First-principles data

| compound | space group | system | lab value | method | remark | result |
|---|---|---|---|---|---|---|
| RbK4CuO2Se | P4/mmm, #123 | Cs on the Rb site (Cs_Rb), 1/4 substitution | - | PBEsol+U | - | computed occupied-unoccupied gap 1.530 eV |
| LuSbI6 | C2, #5 | 2D slab, number of layers: 2 | - | DFT-LDA | - | electron affinity (EA) 3.8 eV |
| La2FeCoO6 | R-3, #148 | (11-20) slab, 8.2 Å thick layer | - | HSE12 | - | maximum site-projected spin moment 4.120 μ_B |
| chalcopyrite-type CuPN2 | - | Sn on the Cu site (Sn_Cu), 1/8 substitution | - | WC | doubtful: it includes the strain energy of another functional's geometry | ΔE_sub 4.7 eV |
| BaCo2N2 | I4/mcm, #140 | C on the N site (C_N), 1/12 substitution | - | DFT (PBEsol) | - | mean density of states in a window of roughly ±0.4 eV centred on E_F 0.341 states/eV per atom |
| NbV3O10 | P1 | - | - | r2SCAN meta-GGA | - | directional harmonic mean hole mass ⟨1/m_h*⟩⁻¹ 2.910 m_0; energy of mixing ΔE_mix (reference states: Nb2O5 and V2O5, both in space group C2/c) 4.636 meV atom⁻¹ |
| In4Se3S | - | sheet | - | HSE12s | - | ionization potential 6.6 eV |
| β-Mn-type Mo3Al2C | - | (001) slab, 3.4 Å thick layer | bulk Mo3Al2C (P4132): band gap 0 eV (a metal, no gap) | HSE06 hybrid DFT | - | computed bandgap energy 0.0 eV |
| Zr2Ag3 | I4/mmm, #139 | (110) slab, 4.7 Å thick layer | - | v2-sregTM | - | computed bandgap energy 0.0 eV |
| GaIn3Sb2PAs | Pm | - | - | vdW-DF | doubtful: it includes the strain energy of another functional's geometry | energy of mixing ΔE_mix (reference states: GaIn3P3As and GaIn3Sb3As, both in space group Pm) 25.56 meV atom⁻¹ |
| V6AlSn | Pm-3, #200 | Si on the Al site (Si_Al), 1/4 substitution | - | r2SCAN meta-GGA | - | ΔE_sub -1.4 eV |
| Rh4NiZnIn2 | P4/mmm, #123 | neutral In-site vacancy (V_In) (site 1 of 2), relative to the pure elements, supercell of 32 atoms | - | r²SCAN+rVV10 | - | ΔE_f 3.5 eV |
| SrPd2In | P63/mmc, #194 | (10-10) slab, 11.9 Å thick layer | - | r2SCAN meta-GGA | - | mean density of states in a window of roughly ±0.2 eV centred on E_F 0.464 states/eV per atom |
| NbWMo | - | film with its surfaces parallel to the (110) planes, t_film ≈ 8 Å, surface ∥ parent {10-10}_hex, Al replacing the outermost W | - | MS-PBEl | - | mean density of states in a window of roughly ±0.2 eV centred on E_F 0.825 states/eV per atom |
| Hf2WAl2Ga | C2/m | - | - | N12 | - | mean density of states in a window of roughly ±0.4 eV centred on E_F 0.603 states/eV per atom; energy of mixing ΔE_mix (reference states: Hf2WAl3 and Hf2WGa3, both in space group R-3m) -5.124 meV atom⁻¹ |
| BeTe | F-43m, #216 | S on the Te site (S_Te), 1/27 substitution | - | MACE-MPA-0 (machine-learned potential) | - | ΔE_sub -0.6 eV |
| RbScF2Cl2 | P4/mmm, #123 | - | - | DFT (PBEsol) | - | elastic modulus C44 13.85 GPa; Hill-averaged Poisson ratio 0.277; polycrystalline longitudinal elastic wave velocity v_l 5.113 km s⁻¹; transverse elastic wave velocity in the polycrystal 2.842 km s⁻¹; Debye characteristic temperature from elastic data 332.2 K |
| Cs2LiTlCl6 | Fm-3m, #225 | neutral Cl-site vacancy (V_Cl), 30-site supercell | - | rMS-RPBEl | - | maximum site-projected spin moment 0.308 μ_B |
| HgCN2 | P21/c | - | a = 5.552 Å (diffraction by Liu et al., on the paper's own axes) | rVV10 | - | unit-cell parameter a 5.533 angstrom; cell parameter along the b axis 7.096 angstrom; c lattice constant 6.874 angstrom |
| ZrTa3V8 | P3m1, #156 | neutral vanadium-site vacancy (v_V) (site 1 of 4), 36-site supercell | - | r2SCAN meta-GGA | - | average outward relaxation of the first-neighbor shell around the defect -0.217 angstrom; max. displacement of host atoms 0.247 angstrom |
| TaCoCuAl | F-43m, #216 | Rh on the Co site (Rh_Co), 1/8 substitution | - | mBJ | - | computed occupied-unoccupied gap 0.078 eV |
| InAlP2 | Pm | C substituting for P (site 1 of 6), 1 in 12 | - | vdW-DF3-opt1 | - | ΔE_sub 2.9 eV |
| ordered Hf0.25Zr0.75P | Pm-3m, #221 | Sb on the P site (Sb_P) (next to 2 Hf and 4 Zr), 1/16 substitution | - | DFT (PBEsol) | - | mean density of states in a window of roughly ±0.4 eV centred on E_F 0.443 states/eV per atom |
| ordered Rb1.5Na0.5BeF4 | P-3m1, #164 | - | a = 5.805, c = 7.556 Å (diffraction) | r2SCAN meta-GGA | - | unit-cell parameter a 5.722 angstrom; c lattice constant 7.453 angstrom |